Benchmark for KMn(CN)3 (P21/c)

Volume. Calculations give 15.66 Å³/atom with r2SCAN. Experiment gives 16.45 Å³/atom (293 K, diffraction).